According to DFT-LDA, B2 Cr1 W1 (space group Amm2, No. 38) (-1.2% (100) biaxial strain) has a volume of 9.0 Å³/atom.
According to rVV10, t-tellurium (-2.25% (0001) biaxial strain) has a volume of 34.3 Å³/atom. Measurements on unstrained Te (P3121) find a volume of 33.99 Å³/atom (diffraction).
At the GFN1-xTB (tight binding) level, skippenite (Bi2Se2Te) (space group R-3m) (-0.8% uniaxial strain along [11-20]) shows a volume of 27.2 Å³/atom. Experimentally, unstrained Bi2Se2Te (R-3m) has a volume of 29.43 Å³/atom (diffraction).
According to r2SCAN meta-GGA, As1 Ga3 N1 P1 (space group P3m1, No. 156) has a volume of 17.9 Å³/atom.
At the PET-OMat-S (machine-learned potential) level, 24R-zinc sulfide shows a volume of 20.2 Å³/atom. In the lab, ZnS (10-layer polytype, P63mc) shows a volume of 19.76 Å³/atom (diffraction).
At the PBE+D3(BJ) level, Al₂Te₃ (aluminum telluride) (space group P3̄m1, No. 164) (uniaxial [112̄0] strain of +1.2%) shows a volume of 26.7 Å³/atom.
According to SevenNet-0 (machine-learned potential), Si2GeO6 (space group C222) (-2% biaxial strain in the (100) plane) has a volume of 14.6 Å³/atom.
At the MACE-MPA-0 (machine-learned potential) level, Ce1 O6 Th2 (space group Immm, No. 71) shows a volume of 14.4 Å³/atom.
At the SevenNet-0+D3(BJ) (machine-learned potential) level, B1 potassium bromide shows a volume of 35.1 Å³/atom. Measurements on it find a volume of 35.94 Å³/atom (diffraction).
According to PET-OMat-S (machine-learned potential), ordered Hf₀.₂₅Zr₀.₇₅S₂ (space group I4̄2m, No. 121) has a volume of 21.0 Å³/atom.
At the DFT (PBEsol) level, Pd1 Rh1 (space group P4/mmm, No. 123) (uniaxial [110] strain of -2.4%) shows a volume of 13.9 Å³/atom.
At the PET-OMat-S (machine-learned potential) level, Co2 Fe2 Pd1 (space group I4mm, No. 107) shows a volume of 12.3 Å³/atom.